{"formula": "Y4SrS5", "sg": "R-3m", "xc": "r2SCAN", "V/N [Å3/atom]": 22.1}
{"formula": "CdLi2Si", "sg": "F-43m", "xc": "CAM-B3LYP", "computed E_gap [eV]": 2.65}
{"formula": "SnSc2MgO6", "sg": "R3", "xc": "PBEsol", "bulk modulus B [GPa]": 166}
{"formula": "SnNiLa", "sg": "P63/mmc", "xc": "PBEsol+DMFT", "computed E_gap [eV]": 0.00, "expt.": "SnNiLa (Pnma): band gap = 0 eV (a metal, no gap)"}
{"formula": "Al8Cu", "sg": "I4/mmm", "case": "+2% (001) biaxial strain", "xc": "MACE-MPA-0 (machine-learned potential)", "V/N [Å3/atom]": 16.2}
{"formula": "AuPt5", "sg": "P4/mmm", "xc": "r2SCAN+SOC", "average DOS within approximately ±0.2 eV of the Fermi level [states/eV per atom]": 1.234}
{"formula": "Sc4CGa2", "sg": "I4/mmm", "xc": "r2SCAN", "formation energy per atom [eV per atom]": -0.64}
{"formula": "Ni15CoFe4", "sg": "P4/mmm", "case": "-3% strain applied along the [110] axis", "xc": "PBEsol", "max. atomic spin moment ms [μB]": 2.845, "axial stress under uniaxial loading (tensile positive) [GPa]": -10.77}
{"formula": "RbRhS2", "sg": "R-3m", "xc": "HSE06", "computed E_gap [eV]": 2.17}
{"formula": "C2N4O4S3", "sg": "C2/c", "case": "at 4.5 GPa", "xc": "r2SCAN+D3(BJ)", "remark": "without LO-TO splitting", "maximum zone-center phonon frequency (no LO-TO splitting) [cm^-1]": 1566}
{"formula": "Sr2Cs2AsSb", "sg": "P4mm", "xc": "r2SCAN", "remark": "without LO-TO splitting", "maximum zone-center phonon frequency (no LO-TO splitting) [cm^-1]": 145}
{"formula": "GeCl3F3Si", "sg": "C2/m", "xc": "r2SCAN+rVV10", "V/N [Å3/atom]": 22.5}
{"formula": "TlY2RbSe4", "sg": "P-6m2", "case": "+2% (11-20) biaxial strain", "xc": "r2SCAN", "harmonic average of the effective mass of holes over crystal directions [m_e]": 0.687, "E_strained − E_unstrained [meV per atom]": 5.797, "mean biaxial stress (tension positive) [GPa]": 1.556}
{"formula": "alpha-Al4SiC4", "case": "-1% (0001) biaxial strain", "xc": "r2SCAN", "me* [m_e]": 0.33}
{"formula": "C16H22Br6F2As2Sn", "sg": "P-1", "xc": "rVV10", "me* [m_e]": 1.59}
{"formula": "CsB3S5", "sg": "P1", "xc": "MACE-MPA-0 (machine-learned potential)", "V/N [Å3/atom]": 24.4}
{"formula": "Al6Sn5", "sg": "R-3c", "xc": "PBEsol", "remark": "doubtful: the gap is so narrow that the bands may be inverted", "me* [m_e]": 0.18}
{"formula": "NbCo2Fe", "sg": "P4/mmm", "xc": "WC", "remark": "not the ground state", "average DOS within approximately ±0.2 eV of the Fermi level [states/eV per atom]": 0.863, "Fermi velocity averaged over the Fermi surface [10⁵ m/s]": 3.173, "spin polarization ratio near the Fermi energy [%]": -23.20, "max. atomic spin moment ms [μB]": 2.684}
{"formula": "SnCdZn5O8", "sg": "Immm", "xc": "PBEsol", "strong-absorption onset (α = 10 μm⁻¹) [eV]": 2.890, "reflectivity R(λ = 589 nm) [%]": 19.21, "n(589 nm)": 2.549, "imaginary part of the refractive index at 589 nm": 0.156, "n(193 nm)": 2.339, "imaginary part of the refractive index at 193 nm": 0.847}
{"formula": "alpha-krypton(II) fluoride", "case": "external pressure of 2 GPa", "xc": "HSE06+D3", "unit cell dimension a [angstrom]": 4.017, "c-axis lattice parameter [angstrom]": 6.444, "theoretical density [g/cc]": 3.890, "mean nearest-neighbour distance [angstrom]": 1.875, "shortest F–neighbor distance in the first coordination shell [angstrom]": 1.875, "maximum first-shell F–neighbour separation r_max [angstrom]": 1.875, "expt.": "KrF2 (I4/mmm) at ambient pressure: a = 4.179, c = 6.489 Å (single crystal, 148 K, single-crystal X-ray diffraction); KrF2 (solid) at ambient pressure: density = 3.24 g/cm³ (tetragonal, calculated from lattice constants, X-ray)"}
{"formula": "In3Al9N2", "sg": "P-3m1", "xc": "HISS", "computed E_gap [eV]": 0.00}
{"formula": "Bi2In2Ca", "sg": "P63/mmc", "xc": "r2SCAN", "computed E_gap [eV]": 0.00}
{"formula": "K2CAs2", "sg": "C2/m", "xc": "optB86b-vdW", "harmonic average of the effective mass of holes over crystal directions [m_e]": 1.025}
{"formula": "elemental bromine", "sg": "Cmce", "case": "external pressure of 1 GPa", "xc": "rVV10", "V/N [Å3/atom]": 29.3, "expt.": "Br (Cmce) at ambient pressure: volume = 32.99 Å³/atom (170 K, diffraction)"}